According to r2SCAN, Mg3Au (P63/mmc) has a volume per atom of 19.9 Å3/atom. As measured, it has a volume of 19.72 Å³/atom (diffraction).
At the PBEsol level, alpha-cristobalite silicon(IV) oxide (P4₃2₁2, #96) (-1% axial strain in the [110] direction) shows a volume per atom of 12.7 Å3/atom. In the lab, unstrained SiO2 (P41212) shows a volume of 14.40 Å³/atom (338 K, diffraction).